How well do first-principles methods describe Dy3InN (Pm-3m)?

Volume. In the lab it is 21.92 Å³/atom (diffraction). Calculations give 22.34 Å³/atom with PBE and 22 Å³/atom with r2SCAN.